First-principles data

## chalcopyrite MgSiN2 (I-42d)
DFT-PBEsol results
bulk elastic modulus: 180 GPa
lab value: MgSiN2 (Pna21): bulk modulus 184 GPa (powder)

## SnTiO2S (P4/mmm, #123)
SevenNet-0 (machine-learned potential) results
bulk elastic modulus: 116 GPa

## infinite-layer CaFeO2 (P4/mmm, #123), using the CaCuO2 cell parameters
PET-OMat-S (machine-learned potential) results
bulk elastic modulus: 116 GPa

## ordered CdW0.5Mo0.5O4 (P2, #3)
DFT-PBE results
bulk elastic modulus: 106 GPa

## Sn2Si4C5Ge (P3m1)
PET-OMat-S (machine-learned potential) results
bulk elastic modulus: 138 GPa

## Ru3Cu (Pmm2)
PET-OMAD-S (machine-learned potential) results
bulk elastic modulus: 277 GPa

## zinc germanium dinitride (R3m, #160)
PET-MAD-S 1.6 (machine-learned potential) results
bulk elastic modulus: 159 GPa

## Fe-Au compound FeAu7 (Fm-3m, #225)
PET-OMat-S (machine-learned potential) results
remark: not the ground state
bulk elastic modulus: 136 GPa

## gold dioxide (Cmcm, #63)
PBE+D3(BJ) results
bulk elastic modulus: 37 GPa

## potassium magnesium antimonide (KMgSb) (P4/nmm, #129), using the KMgBi cell parameters
PW91 results
bulk elastic modulus: 17 GPa

## copper barium fluoride (CuBaF3) (Pm-3m, #221)
SevenNet-0 (machine-learned potential) results
bulk elastic modulus: 69 GPa

## RuO2 (P42/mnm)
DFT (LDA) results
bulk elastic modulus: 311 GPa
lab value: bulk modulus 270 GPa

## GaBSb2 (P3m1, #156)
DFT-PBEsol results
bulk elastic modulus: 69 GPa

## molybdenum tungsten selenide (MoW2Se9) (Cmmm, #65)
PET-MAD-S 1.6 (machine-learned potential) results
bulk elastic modulus: 65 GPa

## MgZnSe2 (P3m1)
PBEsol+D3(BJ) results
bulk elastic modulus: 55 GPa

## Co-Ag-Cu compound CoAgCu2 (R3m, #160)
SevenNet-l3i5 (machine-learned potential) results
bulk elastic modulus: 138 GPa